How well do first-principles methods describe KGd2CuMo4O16 (C2/c)?

Volume: calculated: r²SCAN 13.49 Å³/atom | measured: 13.63 Å³/atom (diffraction)